Within PBEsol, CsScS2 [P63/mmc, No. 194] (at 3 GPa) is found to have a static dielectric constant of 13.9.

Li4OBr2 [I4/mmm, No. 139] was studied in DD-RSH-CAM, where its computed band gap equals 7.76 eV.

Within PBEsol, Pb5SSe3Te [I4mm] (-1.5% uniaxial strain along [001]) (remark: without LO-TO splitting) is found to have a highest zone-center phonon frequency of 193 cm-1.

Within HSE06+D3(BJ), Sc2Si [P-3m1, No. 164] is found to have a lowest optical phonon at the zone centre (negative if imaginary) of 188.1 cm⁻¹.

W2V2CN3 [Pm, No. 6] (on the lattice of Nb2V2CN3) was studied in HISS, where its density of states within about 0.2 eV of the Fermi level equals 0.271 states/eV per atom.

Within BEEF-vdW, In5Ga2Sb3As4 [R3m, No. 160] is found to have a volume of 31.5 Å³/atom.

Rh (elemental rhodium) [P63/mmc, No. 194] (+1% biaxial strain in the (0001) plane) was studied in PBEsol, where its volume equals 13.7 Å³/atom. In experiments on unstrained Rh (Fm-3m), the volume is 13.75 Å³/atom (diffraction).

Within r2SCAN, NiNb [P21/m] is found to have a transverse speed of sound in a polycrystal of 2.736 km/s and an elastic Debye temperature of 379.2 K.

stannite-type copper zinc silicon selenide was studied in HSE06 (remark: doubtful: it includes the strain energy of another functional's geometry), where its formation energy equals -0.55 eV/atom.

Within HSE06, Ti4WMo3C4 [R3m] is found to have a volume of 12.4 Å³/atom.

YAgSe2 [C2, No. 5] was studied in PBEsol, where its mean electron effective mass equals 0.47 m_e.

Pd4Sn [P2/m, No. 10] was studied in PBEsol, where its volume equals 17.0 Å³/atom.